* ordered In0.5Ga0.5S (P3m1): HSE06@PBE theoretical minimum direct band gap 1.724 eV
* potassium aluminum molybdate (KAlMo2O8) (P-3m1), (10-10)-oriented surface, 4.9 Å thick film: HSE06@PBE theoretical minimum direct band gap 2.147 eV
* 2H-WTe2 (P63/mmc): HSE06@PBE (remark: doubtful: the step to a band edge, which was taken from another method's bands, may not hold here) theoretical minimum direct band gap 1.442 eV
* ordered GaSe0.5S0.5 (Pmn2_1), (100)-oriented surface, 3.7 Å thick film: GLLB-SC theoretical minimum direct band gap 2.526 eV
* SiSn (R-3m): DFT-LDA theoretical minimum direct band gap 0.451 eV
* CdZnSSe (P3m1), (11-20)-oriented surface, 8.0 Å thick film: HSE06@PBE theoretical minimum direct band gap 2.792 eV [lab value: Cd0.5Zn0.5S0.5Se0.5 (wurtzite, P63mc): band gap = 2.45 eV (film, 300 K, optical transmission)]
* CuPt-ordered In0.5Ga0.5As, (11-20)-oriented surface, 10.4 Å thick film: HSE03 theoretical minimum direct band gap 1.352 eV [lab value: bulk In0.5Ga0.5As (alloy, F-43m): band gap = 0.75 eV]
* GeSiC2 (R3m): DFT (PBEsol) theoretical minimum direct band gap 1.907 eV
* ZrSSe (P-3m1), sheet, 3 layers: DFT-LDA theoretical minimum direct band gap 1.080 eV
* Ca2SbCl (P3m1), (11-20) surface, 6.9 Å film: HSE06@PBE theoretical minimum direct band gap 1.689 eV
* Sn2SSe (Amm2): GLLB-SC (remark: doubtful: the k-points may have missed a band edge, or a crossing of bands) theoretical minimum direct band gap 1.354 eV
* PbFBr (P4/nmm), ultrathin sheet, number of layers: 2: rev-vdW-DF2 theoretical minimum direct band gap 2.742 eV
* Sb2Te3 (R-3m), sheet, 1 layer: optB88-vdW theoretical minimum direct band gap 0.957 eV
* GaAl2Sb2As (Imm2), (100)-oriented surface, 6.4 Å thick film: HSE06@PBE theoretical minimum direct band gap 1.113 eV
* caesium hexafluorosilicate (Cs2SiF6) (Fm-3m), (110)-oriented surface, 12.5 Å thick film: HSE06@PBE theoretical minimum direct band gap 8.473 eV
* polar orthorhombic zirconium oxide, (100)-oriented surface, 8.0 Å thick film: HSE06@PBE theoretical minimum direct band gap 5.625 eV [lab value: bulk ZrO2 (monoclinic, P21/c): smallest direct gap = 5.3 eV (electron energy loss spectroscopy)]
* CsInI2 (P-3m1), (10-10)-oriented surface, 17.9 Å thick film: DFT (PBEsol) theoretical minimum direct band gap 2.487 eV
* hexagonal-diamond germanium, (11-20)-oriented surface, slab thickness 6.0 Å, H-passivated: PW91 theoretical minimum direct band gap 1.979 eV
* PbSnO2 (Pmma), ultrathin sheet, 1 layer thick: HSE06@PBE theoretical minimum direct band gap 3.597 eV
* MgO (Fm-3m), (001) surface, 10.5 Å film: HSE06@PBE theoretical minimum direct band gap 5.203 eV [lab value: bulk MgO (Fm-3m): band gap = 8.0 eV (probably optical gap)]
* monoclinic indium germanate, (110)-oriented surface, 10.6 Å thick film: HSE06@PBE theoretical minimum direct band gap 3.375 eV [lab value: bulk In2Ge2O7 (C2/m): band gap = 4.43 eV]
* Pb5SSe2Te2 (R3m), (11-20)-oriented surface, 6.6 Å thick film: DFT (PBEsol) theoretical minimum direct band gap 0.652 eV
* ordered In0.5Ga0.5N (Cm), (010)-oriented surface, 8.4 Å thick film: HSE06@PBE theoretical minimum direct band gap 1.732 eV [lab value: In0.5Ga0.5N (alloy, wurtzite, P63mc): band gap = 1.75 eV (film, 295 K, optical absorption)]
* ZnCl2 (R-3m), sheet, 2 layers: HSE06@PBE theoretical minimum direct band gap 5.889 eV
* WZ indium(III) phosphide, (10-10)-oriented surface, 10.9 Å thick film: HSE06@PBE theoretical minimum direct band gap 1.558 eV [lab value: InP (P63mc): band gap = 1.42 eV (nanostructure, 300 K, photoluminescence)]
* alpha-cristobalite silicon dioxide, (100)-oriented surface, 5.0 Å thick film: PBE0@PBE theoretical minimum direct band gap 8.543 eV [lab value: bulk SiO2 (P42/mnm): optical gap = 8.75 eV (single crystal, 290 K, optical absorption threshold)]
* ordered W0.75Mo0.25S2 (Cm), ultrathin sheet, 1 layer thick: HSE06 hybrid DFT theoretical minimum direct band gap 2.461 eV [lab value: W0.75Mo0.25S2 (alloy, P63/mmc): band gap = 2.27 eV (1 layer, 300 K, scanning tunnelling spectroscopy)]
* MgCaO2 (R-3m), (10-10)-oriented surface, 5.5 Å thick film: HSE06@PBE theoretical minimum direct band gap 3.768 eV
* GaAlO3 (R-3), (0001)-oriented surface, 17.9 Å thick film: PBE+D3 theoretical minimum direct band gap 3.505 eV [lab value: GaAlO3 (alloy, R-3c): band gap = 6.45 eV (film, XPS energy-loss onset)]
* TiSnSe4 (P2_1/m), ultrathin sheet, 1 layer thick: r2SCAN+rVV10 theoretical minimum direct band gap 0.549 eV
* hafnium nitride iodide (HfNI) (R-3m), ultrathin sheet, number of layers: 3: DFT (PBE) theoretical minimum direct band gap 2.168 eV
* CdI2-type hafnium diselenide, ultrathin sheet, number of layers: 5: HSE06@PBE theoretical minimum direct band gap 2.328 eV [lab value: bulk HfSe2 (1T, P-3m1): smallest direct gap = 2.02 eV (reflectivity)]